DFT results

AlCo (#25) | DFT-PBE | lattice parameter a 3.070 Å | cell length b 4.040 Å | length of lattice vector c 7.899 Å | crystallographic density Dx 5.827 g/cm3 | average nearest-neighbor distance 2.430 Å | distance from aluminum to the closest atom in its first coordination shell 2.388 Å; vs experiment: AlCo (B2, Pm-3m): density = 6.14 g/cm³ (from lattice parameters)
Na6NiO4 (Cmc21) | PBE+U | lattice parameter a 7.621 Å | cell length b 13.25 Å | length of lattice vector c 5.925 Å
ordered Ga₀.₅Al₀.₅Sb (#115), uniaxial strain ∥ [110]: +1% | DFT-PBE | lattice parameter a 4.417 Å | length of lattice vector c 6.191 Å | crystallographic density Dx 4.678 g/cm3 | average nearest-neighbor distance 2.697 Å | distance from gallium to the closest atom in its first coordination shell 2.697 Å | longest center-to-vertex distance in the Ga coordination polyhedron 2.697 Å
Cu₅Ca (#191) | DFT (r2SCAN) | lattice parameter a 5.075 Å | length of lattice vector c 3.987 Å | crystallographic density Dx 6.680 g/cm3 | average nearest-neighbor distance 2.550 Å; vs experiment: a = 5.092, c = 4.086 Å (Cu5Ca type, at 83.1 at.% Cu)
Ni₆PtFe (#123) | DFT-PBEsol | lattice parameter a 3.550 Å | length of lattice vector c 7.074 Å | crystallographic density Dx 11.23 g/cm3 | average nearest-neighbor distance 2.467 Å
Ni₃Pd (#47) | DFT-PBEsol | lattice parameter a 2.578 Å | cell length b 3.486 Å | length of lattice vector c 5.146 Å | crystallographic density Dx 10.15 g/cm3 | average nearest-neighbor distance 2.456 Å
Ru₅CoLu₂B₄ (#65), under biaxial strain of -1% in the (010) plane | DFT-PBEsol | lattice parameter a 5.381 Å | cell length b 9.229 Å | length of lattice vector c 5.892 Å | crystallographic density Dx 10.87 g/cm3 | average nearest-neighbor distance 2.253 Å | distance from cobalt to the closest atom in its first coordination shell 2.087 Å
Al₂Mg₃N₄ (#15), under biaxial strain of -1.5% in the (010) plane | DFT-PBEsol | lattice parameter a 9.712 Å | cell length b 7.367 Å | length of lattice vector c 5.348 Å | crystallographic density Dx 3.175 g/cm3 | average nearest-neighbor distance 1.967 Å | distance from nitrogen to the closest atom in its first coordination shell 1.853 Å; vs experiment: unstrained Al2Mg3N4 (hexagonal): density = 3.05 g/cm³
anti-K2NiF4-type Ba₄Sb₂O, uniaxial strain ∥ [110]: +1.5% | DFT (r2SCAN) | lattice parameter a 5.306 Å | length of lattice vector c 18.29 Å | crystallographic density Dx 5.218 g/cm3 | average nearest-neighbor distance 3.032 Å | distance from oxygen to the closest atom in its first coordination shell 2.653 Å | longest center-to-vertex distance in the O coordination polyhedron 2.653 Å; vs experiment: unstrained Ba4Sb2O (I4/mmm): a = 5.116, c = 17.946 Å (diffraction)
AgAl3 (C2/m), +0.8% biaxial strain in the (001) plane | DFT-PBEsol | lattice parameter a 18.66 Å | cell length b 2.945 Å | length of lattice vector c 4.807 Å | crystallographic density Dx 4.781 g/cm3 | average nearest-neighbor distance 2.751 Å | distance from aluminum to the closest atom in its first coordination shell 2.735 Å
Tl₂Pd₅CoB₂ (#127) | DFT-PBE | lattice parameter a 10.04 Å | length of lattice vector c 2.984 Å
Cd₂GeZnO₄ (#38), pressurized to 6 GPa | PBE+D3(BJ) | lattice parameter a 4.190 Å | cell length b 6.942 Å | length of lattice vector c 6.691 Å | crystallographic density Dx 7.283 g/cm3 | average nearest-neighbor distance 2.053 Å | average Ge-site bond length (4 nearest neighbors) 1.977 Å